When Hf4Sn12PS31 [#160] is calculated with DFT-PBE (remark: doubtful), the computed largest spacing between adjacent energy levels near the Fermi level is 0.333 eV.
When Al substituting for Sn in ZrNiSn [I-4m2] (under -1% of biaxial strain in the (001) plane, 1 in 8) is calculated with r²SCAN+rVV10, the computed largest spacing between adjacent energy levels near the Fermi level is 0.617 eV and the computed HOMO-LUMO gap is 0.000 eV. Experimentally, undoped ZrNiSn (half-Heusler, F-43m) has a band gap of 0.5 eV (single crystal, angle-resolved photoemission spectroscopy).
When AlPSe4 [#5] is calculated with HSE06@PBE, the computed largest spacing between adjacent energy levels near the Fermi level is 2.287 eV and the computed HOMO-LUMO gap is 2.287 eV.
We ran DFT-HSE06 on Ge at the As position (next to 1 Ga and 3 In) in In2Ga2PAs3 [#160] (8.33% Ge-doped) and found that its computed largest spacing between adjacent energy levels near the Fermi level is 0.259 eV and its computed HOMO-LUMO gap is 0.000 eV.
We ran HSE03 on a 2D form of ZrSn2S6 and found that its computed largest spacing between adjacent energy levels near the Fermi level is 1.645 eV and its computed HOMO-LUMO gap is 1.645 eV.
We ran DFT-PBE on Fe at the Hf position in BaSrHf2O6 [#65] (12.5% Fe-doped) and found that its computed largest spacing between adjacent energy levels near the Fermi level is 0.960 eV and its computed HOMO-LUMO gap is 0.380 eV.
We ran DFT-r2SCAN on Se at the P position (site 2 of 6) in ordered In0.5Ga0.5P [#8] (1 in every 18 substituted) and found that its computed largest spacing between adjacent energy levels near the Fermi level is 0.427 eV and its computed HOMO-LUMO gap is 0.000 eV. In the lab, undoped In0.5Ga0.5P (phase not stated) shows a band gap of 1.86 eV (lattice-matched to GaAs; varies with ordering).
When the neutral S self-interstitial in Li2S [#71] ((110)-oriented, in-plane biaxial strain of +3.6%, supercell size 24 atoms) is calculated with DFT-HSE06, the computed largest spacing between adjacent energy levels near the Fermi level is 3.119 eV and the computed HOMO-LUMO gap is 3.119 eV.